First-principles data

When Sc2CF2 (R-3m) is calculated with rev-vdW-DF2, the atomic volume is 13.2 Å³/atom. When thoreaulite (SnTa2O6) is calculated with r2SCAN, the atomic volume is 13.0 Å³/atom. When SnTa2O6 (Cc) is measured, the volume is 12.85 Å³/atom (diffraction). We ran r2SCAN+D3(BJ)-ATM on CuTi4Al5 (P4/mmm) and found that its atomic volume is 15.2 Å³/atom. We ran PBEsol on TiWAl10 (P312) and found that its atomic volume is 15.5 Å³/atom. We ran SevenNet-l3i5 (machine-learned potential) on RbRuO3 (R-3m) and found that its atomic volume is 15.8 Å³/atom. When B2Al5As4P3 (R3m) is calculated with PBEsol, the atomic volume is 19.2 Å³/atom. We ran PBEsol on WRu2Ni (P4/mmm) and found that its atomic volume is 13.2 Å³/atom. We ran PET-OMat-S (machine-learned potential) on CePd2Al3In5 (Cm) (biaxial ε∥ = +1.5%, (100) plane) and found that its atomic volume is 22.0 Å³/atom. We ran PBEsol on K4Ca4AsP3 (Amm2) and found that its atomic volume is 31.0 Å³/atom. When D03 Fe3Al (+0.75% [110] uniaxial strain) is calculated with PET-OMat-S (machine-learned potential), the atomic volume is 11.8 Å³/atom. When TaNb3As2P2 (Cm) is calculated with PBEsol, the atomic volume is 16.3 Å³/atom. We ran PBEsol on MnFePtNi (Pmmm) (at 4.5 GPa) and found that its atomic volume is 12.1 Å³/atom.